DFT results

Compound & Space group & Case & Method & Remark & Top optical phonon [cm⁻¹] & experimental value \\
\hline
HgZn$_4$SSe$_4$ & R3m & - & PET-OMat-S (machine-learned potential) & without LO-TO splitting & 299 & - \\
orthorhombic WSnO$_4$ & - & (001) in-plane biaxial strain of +1.5% & HSE06 & without LO-TO splitting & 999 & unstrained WSnO4 (Pnna): highest zone-centre phonon = 778 cm⁻¹ (powder, micro-Raman spectroscopy) \\
HgAl$_2$Se$_4$ & P$\bar{4}$2m & - & PBEsol & without LO-TO splitting & 390 & - \\
YGa$_3$N$_4$ & I$\bar{4}$2m & constrained to the InGa$_3$N$_4$ lattice & r²SCAN+D3(BJ) & without LO-TO splitting & 692 & - \\
Ti$_4$Cr & I4/m & constrained to the V$_4$Cr lattice & r2SCAN & without LO-TO splitting & 348 & - \\
kesterite-type CZTS & - & -4.5% [001] uniaxial strain & r2SCAN & without LO-TO splitting & 345 & unstrained Cu2ZnSnS4 (I-4): highest zone-centre phonon = 352 cm⁻¹ (single crystal, polarised Raman scattering) \\
TiAl3-type VPd$_3$ & - & (001) in-plane biaxial strain of -2% & MACE-MPA-0 (machine-learned potential) & without LO-TO splitting & 206 & - \\
MnTiF$_6$ (manganese hexafluorotitanate) & Fm$\bar{3}$m & +2% [111] uniaxial strain & PBEsol & without LO-TO splitting & 614 & - \\